Formula  Space group  Case  Functional  Remark  Result  measured
MoSSe  #187  (0001) in-plane biaxial strain of -1.6%  r2SCAN  -  calculated smallest direct gap 1.149 eV  -
Zn2CdMgO4  #25  (100) in-plane biaxial strain of -2%  HSE06@PBE  -  calculated band gap 2.48 eV  -
TiWO4  #31  (001) in-plane biaxial strain of +2%  PET-OMAD-S (machine-learned potential)  -  volume 10.9 Å³/atom  -
Ta2Ti4CN  #164  -  LDA  -  energy of formation -0.79 eV/atom  -
Sn8AuNi  #21  -  PBEsol  -  lattice constant a 6.400 Å; lattice constant b 11.43 Å; lattice constant c 6.428 Å; density 8.515 g/cm³; mean distance to the nearest neighbour 2.713 Å; shortest distance from Au to its first shell of neighbours 2.853 Å  -
PtTiRb4Br12  #164  (0001) in-plane biaxial strain of -0.8%  PBEsol  -  lattice constant a 7.201 Å; lattice constant c 12.68 Å; density 4.502 g/cm³; mean distance to the nearest neighbour 2.720 Å; shortest distance from Br to its first shell of neighbours 2.472 Å; longest distance from Br to its first shell of neighbours 2.500 Å  -
Hf2Zr3N5  R-3m  -  PET-OMAD-S (machine-learned potential)  without LO-TO splitting  top optical phonon 553 cm-1  -
orthorhombic NiGe  Pnma  -2.4% biaxial strain in the (001) plane  PBE  -  density of states within about 0.2 eV of the Fermi level 0.376 states/eV per atom; energy relative to the unstrained cell 10.16 meV/atom; mean in-plane stress, positive in tension -4.874 GPa  -
ordered Sn1.5Ge1.5N4  #44  -  PBEsol  -  lowest optical phonon at the zone centre (negative if imaginary) 106.2 cm⁻¹  -
Co3RuSi8  #65  pressurized to 2.5 GPa  PET-OMat-S (machine-learned potential)  -  volume 13.4 Å³/atom  -
B1 lithium chloride  -  -  r2SCAN  doubtful  volume 16.8 Å³/atom  volume 17.00 Å³/atom (diffraction)
rubidium hexafluoroarsenate (RbAsF6)  #148  -  PBE  -  volume 18.0 Å³/atom  -
Co2KRbF8  #59  -  PBE+U  -  lattice constant a 7.756 Å; lattice constant b 7.764 Å; lattice constant c 6.095 Å  -
ordered InSe0.5S0.5  #31  -  GW (G₀W₀@PBEsol)  -  calculated band gap 1.14 eV  -
MoW3S2Se6  #156  -2.4% axial strain in the [11-20] direction  HSE06@PBE  -  calculated band gap 1.08 eV  -
perovskite-type RbNbO3  Amm2  -4.5% biaxial strain in the (001) plane  GW (G₀W₀@PBE)  -  calculated smallest direct gap 4.414 eV  -
ordered Hf0.75Zr0.25O2  #25  (010) in-plane biaxial strain of +3%  r²SCAN+rVV10  -  volume 11.4 Å³/atom  -
NbTaO5  #10  (001) in-plane biaxial strain of +2.4%  r2SCAN  doubtful  mean electron mass 1.37 m_e  -
AlInPAs  #160  +3% equibiaxial strain in (0001), other strain components zero  GFN1-xTB (tight binding)  -  energy relative to the unstrained cell 17.87 meV/atom; mean in-plane stress, positive in tension 3.789 GPa  -
alpha-Si3N4  P31c  -  r2SCAN  -  calculated band gap 5.30 eV  optical gap 5.6 eV (powder, diffuse reflectance edge)
AlGa3In2Sb6  #156  -  PBE  without LO-TO splitting  top optical phonon 305 cm-1  -
RhRu3  #187  -1.5% equibiaxial strain in (0001), other strain components zero  PET-MAD-S 1.6 (machine-learned potential)  -  energy relative to the unstrained cell 12.58 meV/atom; mean in-plane stress, positive in tension -10.32 GPa  -
TlGaSe2  -  sheet  HSE06@PBE  -  calculated band gap 1.56 eV  -
In4Sb3P  P-43m  -1.5% uniaxial strain along [110]  LDA  -  volume 31.0 Å³/atom  -